Simulation summary

PBEsol gives a (11-20) slab of ZnSiP2 [R3m] (film thickness 3.8 Å) a valence band maximum below the vacuum level of 5.9 eV.

PBE gives ordered Si1.5Ge0.5C [I-4m2] a density of states within about 0.4 eV of the Fermi energy of 0.203 states/eV per atom.

PET-OMAD-S (machine-learned potential) gives a neutral vacant copper site in Ag2CuAl3 [P3m1] (24 atoms per supercell, pure elements as reference) a defect formation enthalpy ΔHf of 0.9 eV.

PBEsol predicts that SmAgCu4 [F-43m] (remark: not the ground state) has an a of 7.104 angstrom. In experiments on it, a = 7.186 Å (AuBe5 type, powder, X-ray diffraction).

r2SCAN gives a (110) slab of TiCo2Be [Fm-3m] (film thickness 7.9 Å) a computed bandgap of 0.0 eV.

SevenNet-0 (machine-learned potential) gives Ag substituting for Ni in CoNiSi4 [P4/mmm] (1 in 4) a substitution energy E_sub of 2.6 eV.

LDA gives the (001) surface of rock-salt CsBr [Fm-3m] (10.8 Å film) an electron affinity χ of 1.2 eV.

PBE predicts that a (11-20) slab of ordered Mg0.5Zn0.5Te [P3m1] (film thickness 8.9 Å) has an electron affinity χ of 3.4 eV.

LDA gives ZrGe2Si3N8 [C2/m] an E_form of -1.1 eV/atom.

r2SCAN predicts that a (11-20) slab of ferroelectric LiTaO3 [R3c] (film thickness 7.8 Å) has a surface energy of 1.5 J m⁻².

PBEsol gives a neutral arsenic antisite on the tantalum site in TaNbAsP [Imm2] (36-atom simulation cell) an average outward relaxation of the first-neighbor shell around the defect of 0.035 angstrom and a largest displacement of a host atom of 0.101 angstrom.

r2SCAN gives a (010) slab of MgZn2O3 [Imm2] (film thickness 19.4 Å) a computed bandgap of 2.0 eV. Measurements on MgZn2O3 (alloy, P63mc) find a band gap of 3.99 eV (film, optical transmission).

PBE predicts that a (11-20) slab of CoCu [P-6m2] (film thickness 3.7 Å) has a work function of 3.7 eV.

PBE gives molybdenum-site manganese in NiMoP2 [P6_3/mmc] (sublattice concentration 1/8) a density of states within about 0.4 eV of the Fermi energy of 0.377 states/eV per atom, an electron spin polarization in an energy window around EF of 7.55 % and a largest single-site spin moment (m_max) of 1.852 μB.

PBE predicts that TiNbCN [R3m] has an a of 3.089 angstrom, a c lattice constant of 15.26 angstrom, a calculated density of 6.592 g/cm^3, a nearest-neighbor distance averaged over all atoms of 2.165 angstrom and a shortest nearest-neighbor distance of 2.135 angstrom.

SevenNet-l3i5 (machine-learned potential) predicts that KLiNb2O6 [C2] has an E_form of -2.4 eV/atom.

PBE gives a (110) slab of Mn2NiZn [P4/mmm] (film thickness 4.1 Å) (remark: doubtful: it includes the strain energy of another functional's geometry) a surface energy of 1.9 J m⁻².

PBE gives the (11-20) surface of MgCdZn2S4 [P3m1] (6.0 Å film) a nearest-neighbor distance averaged over all atoms of 2.341 angstrom, a film thickness t from the outermost nuclear positions of 4.434 angstrom and a shortest nearest-neighbor distance of 2.265 angstrom.

PBEsol gives TaN [P-62m] an a of 5.185 angstrom and a c lattice constant of 2.897 angstrom. Experiment gives it a = 5.191, c = 2.906 Å (ε, hexagonal).

PET-MAD-S 1.6 (machine-learned potential) gives a (11-20) slab of HfTa [R-3m] (film thickness 6.1 Å) a surface energy of 2.2 J m⁻².

PBE0 gives FeTeO4F [C2/c] (remark: not the ground state) a magnetic moment per atom of 0.7 μ_B/atom.

r2SCAN gives a (110) slab of MgO [F-43m] (film thickness 21.2 Å) an electron affinity χ of 2.1 eV. Measurements on MgO (Fm-3m) find an electron affinity of 1 eV.

LDA gives tin-site antimony in SnCdSeTe [R3m] (sublattice concentration 1/7) (remark: doubtful: it includes the strain energy of another functional's geometry) a substitution energy E_sub of 0.5 eV.

PBE predicts that the (010) surface of orthorhombic CsPbBr3 [Pnma] (9.3 Å film) has a valence band maximum below the vacuum level of 6.0 eV. When CsPbBr3 (orthorhombic perovskite, Pnma) is measured, the ionisation energy is 5.3 eV (polycrystalline film, measured in air, photoelectron spectroscopy in air).